DFT results

Sr2FeTaO6 (space group P21/c) by GW (G0W0@r²SCAN) → computed E$_g$^dir 3.26 eV, computed E$_g$^SOC 3.19 eV, Z(VBM) 0.75, quasiparticle weight at the conduction band minimum 0.68; vs measured: Sr2FeTaO6 (alloy, Pnma): band gap 2.08 eV (nanostructure, diffuse reflectance)
TiTaC (space group C2/m, No. 12) by r2SCAN → Fermi-level DOS projected onto Ti 3d orbitals (per eV per Ti atom) 0.68, Fermi-level DOS projected onto Ta 5d orbitals (per eV per Ta atom) 0.57, Fermi-level DOS projected onto C 2p orbitals (per eV per C atom) 0.083
KLi3Th2Se6 (space group C2/m) by HSE06 → computed energy gap 2.47 eV
BaCa$_2$LaRu (space group P4/mmm, No. 123) by r2SCAN → real part of the relative permittivity at 633 nm -2.9, dielectric loss factor ε″ at 633 nm wavelength 15
SrScPd$_2$Al$_4$ (space group Amm2, No. 38) by r2SCAN → free-carrier plasma frequency 3.73 eV, root mean square (RMS) electron velocity on the Fermi surface 4.27 ×10⁵ m/s, ρ·λ 16.6 ×10⁻¹⁶ Ω m², lowest plasma frequency ω$_p$ 3.31 eV, largest principal value of ω$_p$ 4.26 eV, resistivity × MFP along the best axis 13.7 ×10⁻¹⁶ Ω m²
K3MnCrO8 (space group R3m) by r2SCAN → shear modulus μ 16.0 GPa, Young's modulus of elasticity 40.9 GPa, Poisson's coefficient ν 0.28, crystallographic density D$_x$ 2.89 g/cc, inverse volume compressibility 30.7 GPa, universal anisotropic index 0.16
Sr$_6$N$_3$Cl$_2$F (space group P$\bar{3}$m1, No. 164) by r2SCAN → EFG V$_{zz}$ (Cl) 1.98 ×10²¹ V/m², asymmetry parameter of the electric field gradient at Cl 0.00, absolute value of the nuclear quadrupole coupling constant of chlorine 3.91 MHz, highest pure quadrupole resonance frequency of chlorine 1.96 MHz, EFG V$_{zz}$ (F) -1.23 ×10²¹ V/m², asymmetry parameter of the electric field gradient at F 0.00
La3Ge2Cl (space group Immm) by r2SCAN → product of resistivity and electron mean free path along the least favourable axis 162 ×10⁻¹⁶ Ω m²
BaSn2IF5 (space group Pmma) by r2SCAN → mean Ba Bader volume 23.2 Å3, mean Sn Bader volume 22.6 Å3, mean I Bader volume 45.9 Å3, mean F Bader volume 14.1 Å3
CsCeMnO$_3$ (space group Cmcm, No. 63) by HSE06 → computed E$_g$^dir 2.42 eV
Nb$_2$RhSe$_6$ (space group C2/m, No. 12) by r²SCAN+rVV10 → free-carrier plasma frequency 2.36 eV, root mean square (RMS) electron velocity on the Fermi surface 3.96 ×10⁵ m/s, ρ·λ 36.2 ×10⁻¹⁶ Ω m², lowest plasma frequency ω$_p$ 0.61 eV, largest principal value of ω$_p$ 3.83 eV, resistivity × MFP along the best axis 14.3 ×10⁻¹⁶ Ω m²
C40 TaGe$_2$ by r2SCAN → C$_{abs}$/V of a small sphere in water (400–700 nm) 7.5 μm²/μm³, C$_{abs}$/V of a small sphere in water (700–1350 nm) 4.0 μm²/μm³
TiIr$_2$Al$_3$ (space group Pmc2$_1$, No. 26) by r2SCAN → imaginary dielectric function ε$_2$ (interband only) at 0.5 eV 24, imaginary dielectric function ε$_2$ (interband only) at 0.75 eV 33, imaginary dielectric function ε$_2$ (interband only) at 1 eV 25, imaginary dielectric function ε$_2$ (interband only) at 1.25 eV 27, imaginary dielectric function ε$_2$ (interband only) at 1.5 eV 23, imaginary dielectric function ε$_2$ (interband only) at 2 eV 19
YBiTe (space group P4/nmm, No. 129) by r²SCAN+rVV10 → Fermi-level DOS projected onto Y 4d orbitals (per eV per Y atom) 0.083, Fermi-level DOS projected onto Bi 6s orbitals (per eV per Bi atom) 0.012, Fermi-level DOS projected onto Bi 6p orbitals (per eV per Bi atom) 0.18, Fermi-level DOS projected onto Te 5s orbitals (per eV per Te atom) 0.001, Fermi-level DOS projected onto Te 5p orbitals (per eV per Te atom) 0.074
Ba2RhAgGa (space group P4/nmm) by r2SCAN → bulk modulus K 23 GPa
SrPt (space group Cmcm) by r2SCAN → 5d orbital population per Pt atom (occupied states) 9.5, DOS-weighted average of E − E$_F$ over occupied Pt 5d states -2.15 eV